AuCs3O (space group P63/mmc) / r²SCAN+rVV10 (remark: without LO-TO splitting) / highest Γ-point phonon frequency: 337 cm^-1
YAB (YAl3B4O12) (space group R32) / r²SCAN (remark: without LO-TO splitting) / highest Γ-point phonon frequency: 1350 cm^-1 [observed: highest zone-centre phonon 1353 cm⁻¹ (powder, IR absorption in KBr)]
BaMoSbO6 (space group P312) / r²SCAN+U (remark: without LO-TO splitting) / highest Γ-point phonon frequency: 695 cm^-1
Bi2O3 (space group R-3c) / r²SCAN (remark: has imaginary modes; without LO-TO splitting) / highest Γ-point phonon frequency: 534 cm^-1
MgBi2Te4 (space group R-3m) / r²SCAN+rVV10 (remark: without LO-TO splitting) / highest Γ-point phonon frequency: 219 cm^-1
Pd2SrGe2 (space group I4/mmm) / r²SCAN (remark: without LO-TO splitting) / highest Γ-point phonon frequency: 197 cm^-1
Al2Rb2Sb3 (space group C2/m) / r²SCAN+rVV10 (remark: without LO-TO splitting) / highest Γ-point phonon frequency: 306 cm^-1
GaCuRbF6 (space group C2) / r²SCAN (remark: without LO-TO splitting) / highest Γ-point phonon frequency: 539 cm^-1
Sb8Se3S9 (space group P-1) / r²SCAN+rVV10 (remark: without LO-TO splitting) / highest Γ-point phonon frequency: 332 cm^-1
Ti7HfN8 (space group Fm-3m) / r²SCAN (remark: without LO-TO splitting) / highest Γ-point phonon frequency: 668 cm^-1
Ge7F16 (space group Cc) / r²SCAN+rVV10 (remark: without LO-TO splitting) / highest Γ-point phonon frequency: 623 cm^-1
La4NS3Cl3 (space group P63mc) / r²SCAN (remark: without LO-TO splitting) / highest Γ-point phonon frequency: 472 cm^-1
perovskite RuCaO3 / r²SCAN (remark: without LO-TO splitting) / highest Γ-point phonon frequency: 616 cm^-1
IrFe7 (space group Im-3m) / r²SCAN (remark: without LO-TO splitting) / highest Γ-point phonon frequency: 310 cm^-1
Ca3SiO (space group Pnma) / r²SCAN (remark: without LO-TO splitting) / highest Γ-point phonon frequency: 432 cm^-1
MoInMgF6 (space group P-31c) / r²SCAN+U (remark: without LO-TO splitting) / highest Γ-point phonon frequency: 536 cm^-1